First-principles data

| Formula | Space group | Case | experiment | Functional | Remark | Result |
|---|---|---|---|---|---|---|
| Si2CGe | Pmm2 | -0.75% uniaxial strain along [010] | - | PBEsol | doubtful: the k-mesh, or the interpolation on it, may be too coarse | density of states within about 0.2 eV of the Fermi level 0.188 states/eV per atom; mean Fermi velocity 5.614 10⁵ m/s; Drude plasma energy (mean over directions) 3.493 eV; resistivity times mean free path, ρλ (mean over directions) 25.51 10⁻¹⁶ Ω m²; energy relative to the unstrained cell 0.368 meV/atom; uniaxial stress, positive in tension -1.076 GPa |
| γ-Si₃N₄ | Fd3̄m | +0.8% uniaxial deformation along [001] | unstrained Si3N4 (P63/m): highest zone-centre phonon 1047 cm⁻¹ (Raman) | PBEsol | without LO-TO splitting | top optical phonon 950 cm⁻¹ |
| Sc₂HfN | Immm | - | - | r²SCAN | - | energy of formation -1.02 eV per atom |
| Ba2PI | R-3m | - | - | PET-OMat-S (machine-learned potential) | without LO-TO splitting | top optical phonon 199 cm⁻¹ |
| In₄AuSb₅ | Imm2 | - | - | r2SCAN+SOC | - | volume 33.9 Å³ per atom |
| VFeIrNi | P1̄ | - | - | r²SCAN | doubtful | volume 12.4 Å³ per atom |
| PTe | I4/mmm | - | - | r²SCAN | - | energy of formation 0.29 eV per atom |
| TiAuIn₂ | P4/mmm | -3.6% uniaxial deformation along [001] | - | HSE06 | - | lowest optical phonon at the zone centre (negative if imaginary) 53.94 cm⁻¹ |
| ordered Cu₂ZnSiSe₂.₅S₁.₅ | P1 | under +4.5% shear between [001] and [100] | - | GW (G0W0 from HSE06) | - | calculated band gap 2.16 eV |
| AuBr3 | P-1 | at 1.5 GPa | - | HSE06+D3 | - | longest distance from Au to its first shell of neighbours 2.480 Å; change in volume -12.14 % |
| AgSbAsF12 | P1 | - | - | LDA | - | calculated band gap 0.00 eV |
| Rb₂YScSeS₃ | Pm | - | - | SCAN | doubtful: it includes the strain energy of another functional's geometry | energy of mixing from Rb2YScSe4 and Rb2YScS4 in the P2/m structure 1.690 meV/atom |
| beta-Sn | I4₁/amd | - | volume 27.06 Å³/atom (298 K, diffraction) | PBEsol | - | volume 26.9 Å³ per atom |
| CsZnP | P-6m2 | - | - | PBEsol | doubtful | static permittivity 12.6 |
| ordered ScBr₂I₀.₅Cl₀.₅ | Cm | - | - | HSE06+D3 | - | volume 32.7 Å³ per atom |
| K₃AuSeS | R3c | - | - | PBEsol | - | mean electronic relative permittivity 3.728; long-wavelength refractive index (mean over directions) 1.931; birefringence (extraordinary less ordinary index) 0.379 |
| N | C222₁ | under 2 GPa | - | vdW-DF3-opt1 | - | lowest optical phonon at the zone centre (negative if imaginary) 60.23 cm⁻¹ |
| Sc2ZnIn | P4/mmm | +2.25% shear strain between [100] and [001] | - | SevenNet-l3i5 (machine-learned potential) | - | energy relative to the unstrained cell 0.876 meV/atom; shear stress 0.602 GPa |
| gamma′-TiCo₃ | - | under biaxial strain of +2.4% in the (110) plane | - | PET-OMat-S (machine-learned potential) | - | lowest optical phonon at the zone centre (negative if imaginary) 151.2 cm⁻¹ |
| BaLaTe₂ | R3̄m | - | - | r²SCAN | - | resistivity from phonons at 300 K (in the basal plane) 33.14 μΩ cm; resistivity from phonons at 300 K (along c) 33.13 μΩ cm; electron-phonon coupling constant λ 0.285; electrons' mean free path at 300 K 7.456 nm |
| α′-Ag₃In | - | +0.5% uniaxial deformation along [111] | - | HSE06 | - | calculated band gap 0.00 eV |
| C2HgN2S2 | C2/m | - | - | HSE06+D3 | - | calculated smallest direct gap 3.619 eV |
| PdNiGe | P4/nmm | - | - | r²SCAN | - | density of states within about 0.2 eV of the Fermi level 0.161 states/eV per atom |
| GaAl2As2Sb | Cm | - | - | PBEsol | doubtful | static permittivity 13.9 |
| ordered Ga₀.₅Al₁.₅PBi | R3m | under biaxial strain of +0.75% in the (0001) plane | - | PBEsol | without LO-TO splitting | top optical phonon 414 cm⁻¹ |
| CsAuTeSe2 | C2/c | - | - | PBEsol+D3(BJ) | - | volume 29.3 Å³ per atom |
| TaPt | Pmma | - | - | EAM (force field) | doubtful: it relaxed to a cell whose proportions differ from the given one's by over 8% | volume 16.7 Å³ per atom |
| Mn₃Pt | Pm3̄m | +3% biaxial strain parallel to (110), zero out-of-plane strain | unstrained Mn3Pt (cubic L1_2, Pm-3m): band gap 0 eV (metallic, no gap) | WC | - | calculated band gap 0.00 eV |
| ordered WSi₀.₇₅Ge₁.₂₅ | Imm2 | under 15 GPa | - | BEEF-vdW | - | volume 13.8 Å³ per atom |
| ordered Zr₀.₂₅Ti₀.₇₅Au | P4mm | - | - | PBEsol | - | energy of formation -0.48 eV per atom |
| Mo₃S₃SeTe₂ | Cm | - | - | r2SCAN+D3(BJ) | - | volume 20.9 Å³ per atom |
| Al₄BP₅ | R3m | - | - | LDA | - | hole mass (harmonic mean over directions) 0.340 m_e |